First-principles data

compound	symmetry	case	theory	remark	result	observed
Pt2Co3AgAl6	#164	-	PBE	-	density ρ 8.593 g cm⁻³; average nearest-neighbour interatomic distance 2.572 Å; lattice constant a 4.231 Å; unit cell dimension c 10.43 Å; mean bond length between the Pt site and its 8 nearest neighbours 2.588 Å	-
SiGa	#194	-	PBE	-	computed bandgap energy 0.0 eV	-
CdHg4S4Te	R3m	-	PBE	-	density ρ 6.783 g cm⁻³; average nearest-neighbour interatomic distance 2.614 Å; lattice constant a 4.322 Å; unit cell dimension c 53.16 Å; mean bond length between the Hg site and its 4 nearest neighbours 2.668 Å	-
VAsCl	#38	biaxial ε_∥ = -1.5%, (100) plane	PBE+D3(BJ)	-	computed bandgap energy 0.0 eV	-
NbMoN2	#164	-	PET-OMat-S (machine-learned potential)	-	V/N 11 A^3/atom	-
HFeS2	#63	9 GPa	CHGNet 0.3.0 (machine-learned potential)	-	V/N 13 A^3/atom	-
Li2CrSe2	#115	-	MACE-MPA-0 (machine-learned potential)	without LO-TO splitting	maximum zone-center phonon frequency (no LO-TO splitting) 355 cm-1	-
BaSr4Mn5O15	#166	-	PBE+U	-	V/N 12 A^3/atom	-
SnSiGe2	#160	biaxial ε_∥ = +1%, (0001) plane	PBE	-	V/N 26 A^3/atom	-
copper iron selenide	#111	+3% biaxial strain in (001), no Poisson relaxation	PBEsol	-	density of states N(E) averaged over approximately E_F ± 0.4 eV 0.411 states/eV per atom; max. atomic spin moment m_s 2.920 Bohr magnetons; energy relative to the unstrained structure 9.858 meV per atom; half-trace of the in-plane stress tensor (compression negative) 2.626 GPa	-
HoCoNi8Pb2	I41/amd	-	PBE	-	V/N 15 A^3/atom	-
HgZnSe2	#160	biaxial ε_∥ = -1%, (0001) plane	PET-OMat-S (machine-learned potential)	without LO-TO splitting	maximum zone-center phonon frequency (no LO-TO splitting) 195 cm-1	-
wurtzite SiGe	-	-2% [1-100] uniaxial strain	PBE	-	lowest ω_opt(Γ) (< 0 if imaginary) 69.18 cm-1	-
LaYAl2O6	I-42m	-0.5% uniaxial strain along [001]	PBEsol	-	V/N 10 A^3/atom	-
gray As	R-3m	-	PBEsol	-	V/N 21 A^3/atom	volume 21.53 Å³/atom (diffraction)
cesium sodium lanthanum chloride	#123	6 GPa	r2SCAN	-	ΔV/V -16.54 %	-
Hg2SSe	P-4m2	-	PBE	doubtful	Hill shear modulus 13.38 GPa; isotropic Young's modulus in the Voigt–Reuss–Hill (VRH) scheme 36.60 GPa; C11 70.20 GPa; C12 27.38 GPa; C13 41.01 GPa; C33 56.17 GPa	-
ScTaO4	Cmmm	on the lattice of AlTaO4	HSE06	-	computed bandgap energy 4.3 eV	-
KYHf2O6	#38	keeping the KLaHf2O6 lattice	PBEsol	-	electron effective mass m* 1.10 m_0	-
mercuric fluoride	#136	-	PBE+D3(BJ)	doubtful	unit cell dimension c 4.135 Å; average nearest-neighbour interatomic distance 2.090 Å	-
LaCuAsCl	#160	-	revPBE	-	computed direct band gap 2.018 eV	-
magnesium titanate	#12	biaxial ε_∥ = +1%, (001) plane	PBE	-	first-shell Mg bond distance (max.) 1.995 Å; strain perpendicular to the (001) plane -0.990 %	-
GaAsP2S6	R3	-	rVV10	without LO-TO splitting	maximum zone-center phonon frequency (no LO-TO splitting) 510 cm-1	-
Gd2SeP	#166	biaxial ε_∥ = +1.5%, (0001) plane	r2SCAN	-	total magnetic moment per atom 0.0 Bohr magnetons per atom	-